SnS (tin monosulfide) (Ama2) (temperature: 300) was studied in Boltzmann equation in r2SCAN+rVV10, where its mean lattice thermal conductivity at 300 K by the Boltzmann equation in r2SCAN equals 1.56 W/(m K), its lattice thermal conductivity in its worst direction at 300 K by the Boltzmann equation in r2SCAN equals 0.84 W/(m K), its ratio of the best direction's lattice thermal conductivity to the worst's at 300 K by the Boltzmann equation in r2SCAN equals 2.60, its mean width of the phonons, as a share of their frequency, at 300 K by the Boltzmann equation in r2SCAN equals 7.89 % and its share of the lattice thermal conductivity that is tunnelling between modes at 300 K by the Boltzmann equation in r2SCAN equals 10.67 %. As measured, SnS (Pnma) has a thermal conductivity of 3.03 W/(m K) (single crystal, 298 K, lattice part, before Se alloying).

YBiTe3 (R-3m) (temperature: 300) was studied in Boltzmann equation in r2SCAN+rVV10, where its mean lattice thermal conductivity at 300 K by the Boltzmann equation in r2SCAN equals 1.94 W/(m K), its mean width of the phonons, as a share of their frequency, at 300 K by the Boltzmann equation in r2SCAN equals 1.76 % and its share of the lattice thermal conductivity that is tunnelling between modes at 300 K by the Boltzmann equation in r2SCAN equals 6.20 %.

Within Boltzmann equation in r2SCAN, zinc beryllium sulfide (Zn$_3$Be$_{11}$S$_{13}$) (P1) (temperature: 300) is found to have a mean lattice thermal conductivity at 300 K by the Boltzmann equation in r2SCAN of 17.57 W/(m K), a mean width of the phonons, as a share of their frequency, in r2SCAN at 300 K of 0.7 % and a share of the lattice thermal conductivity that is tunnelling between modes at 300 K by the Boltzmann equation in r2SCAN of 2.78 %.

Mg$_3$Sb$_2$ (magnesium antimonide) (I4$_1$/acd) (temperature: 300) was studied in Boltzmann equation in r2SCAN, where its mean lattice thermal conductivity at 300 K by the Boltzmann equation in r2SCAN equals 2.76 W/(m K), its lattice thermal conductivity in its worst direction at 300 K by the Boltzmann equation in r2SCAN equals 2.48 W/(m K), its ratio of the best direction's lattice thermal conductivity to the worst's at 300 K by the Boltzmann equation in r2SCAN equals 1.17, its mean width of the phonons, as a share of their frequency, in r2SCAN at 300 K equals 1.6 % and its share of the lattice thermal conductivity that is tunnelling between modes in r2SCAN at 300 K equals 11 %. In the lab, Mg3Sb2 (P-3m1) shows a thermal conductivity of 2.08 W/(m K) (295 K).

Within Boltzmann equation in r2SCAN, Pd$_3$TeO$_6$ (C2/m) (temperature: 300) is found to have a mean lattice thermal conductivity at 300 K by the Boltzmann equation in r2SCAN of 18.58 W/(m K), a lattice thermal conductivity in its worst direction at 300 K by the Boltzmann equation in r2SCAN of 11.64 W/(m K), a ratio of the best direction's lattice thermal conductivity to the worst's at 300 K by the Boltzmann equation in r2SCAN of 1.91, a mean width of the phonons, as a share of their frequency, at 300 K by the Boltzmann equation in r2SCAN of 0.88 % and a share of the lattice thermal conductivity that is tunnelling between modes at 300 K by the Boltzmann equation in r2SCAN of 1.09 %.

Ag$_3$AuSb$_4$Te$_4$ (Pc) (temperature: 300) was studied in Boltzmann equation in r2SCAN+rVV10, where its mean lattice thermal conductivity at 300 K by the Boltzmann equation in r2SCAN equals 1.25 W/(m K), its lattice thermal conductivity in its worst direction at 300 K by the Boltzmann equation in r2SCAN equals 0.78 W/(m K), its ratio of the best direction's lattice thermal conductivity to the worst's at 300 K by the Boltzmann equation in r2SCAN equals 2.04, its mean width of the phonons, as a share of their frequency, at 300 K by the Boltzmann equation in r2SCAN equals 1.97 % and its share of the lattice thermal conductivity that is tunnelling between modes at 300 K by the Boltzmann equation in r2SCAN equals 8.73 %.

NaLa$_2$Ga$_3$GeAs$_4$O$_2$ (P3m1) (temperature: 300) was studied in Boltzmann equation in r2SCAN (remark: without scattering by electrons), where its mean lattice thermal conductivity at 300 K by the Boltzmann equation in r2SCAN equals 5.17 W/(m K), its lattice thermal conductivity in r2SCAN at 300 K in the worst direction equals 0.76 W/(m K) and its ratio of the lattice thermal conductivity in r2SCAN at 300 K in the best direction to that in the worst equals 9.7.

Within Boltzmann equation in r2SCAN, indium sulfide (In$_4$S$_3$) (Pnnm) (temperature: 300) is found to have a mean lattice thermal conductivity at 300 K by the Boltzmann equation in r2SCAN of 0.71 W/(m K), a mean width of the phonons, as a share of their frequency, at 300 K by the Boltzmann equation in r2SCAN of 4.78 % and a share of the lattice thermal conductivity that is tunnelling between modes at 300 K by the Boltzmann equation in r2SCAN of 20.89 %.

NaGe$_3$P$_3$ (Pmc2$_1$) (temperature: 300) was studied in Boltzmann equation in r2SCAN+rVV10, where its mean lattice thermal conductivity at 300 K by the Boltzmann equation in r2SCAN equals 3.94 W/(m K), its lattice thermal conductivity in its worst direction at 300 K by the Boltzmann equation in r2SCAN equals 0.81 W/(m K), its ratio of the best direction's lattice thermal conductivity to the worst's at 300 K by the Boltzmann equation in r2SCAN equals 11.25, its mean width of the phonons, as a share of their frequency, at 300 K by the Boltzmann equation in r2SCAN equals 1.17 % and its share of the lattice thermal conductivity that is tunnelling between modes at 300 K by the Boltzmann equation in r2SCAN equals 2.28 %.

ZnGa$_2$GeN$_4$ (P$\bar{4}$2m) (temperature: 300, grain: 20) was studied in Boltzmann equation in r2SCAN, where its mean lattice thermal conductivity at 300 K by the Boltzmann equation in r2SCAN equals 90.01 W/(m K), its lattice thermal conductivity in its worst direction at 300 K by the Boltzmann equation in r2SCAN equals 88.67 W/(m K), its ratio of the best direction's lattice thermal conductivity to the worst's at 300 K by the Boltzmann equation in r2SCAN equals 1.05, its mean width of the phonons, as a share of their frequency, at 300 K by the Boltzmann equation in r2SCAN equals 0.26 %, its share of the lattice thermal conductivity that is tunnelling between modes at 300 K by the Boltzmann equation in r2SCAN equals 0.14 % and its mean lattice thermal conductivity in r2SCAN at 300 K in grains of 20 nm equals 12.5 W/(m K).

indium tin tantalum oxide (InSnTaO$_6$) (P4$_2$nm) (temperature: 300) was studied in Boltzmann equation in r2SCAN, where its mean lattice thermal conductivity at 300 K by the Boltzmann equation in r2SCAN equals 16.70 W/(m K), its lattice thermal conductivity in r2SCAN at 300 K in the worst direction equals 16.4 W/(m K), its ratio of the best direction's lattice thermal conductivity to the worst's at 300 K by the Boltzmann equation in r2SCAN equals 1.05, its mean width of the phonons, as a share of their frequency, at 300 K by the Boltzmann equation in r2SCAN equals 1.39 % and its share of the lattice thermal conductivity that is tunnelling between modes at 300 K by the Boltzmann equation in r2SCAN equals 3.10 %.

TlInSe$_2$ (thallium indium diselenide) (R3m) (temperature: 300) was studied in Boltzmann equation in r2SCAN+rVV10, where its mean lattice thermal conductivity at 300 K by the Boltzmann equation in r2SCAN equals 1.13 W/(m K), its lattice thermal conductivity in its worst direction at 300 K by the Boltzmann equation in r2SCAN equals 0.91 W/(m K), its ratio of the best direction's lattice thermal conductivity to the worst's at 300 K by the Boltzmann equation in r2SCAN equals 1.37, its mean width of the phonons, as a share of their frequency, at 300 K by the Boltzmann equation in r2SCAN equals 4.89 % and its share of the lattice thermal conductivity that is tunnelling between modes at 300 K by the Boltzmann equation in r2SCAN equals 11.48 %.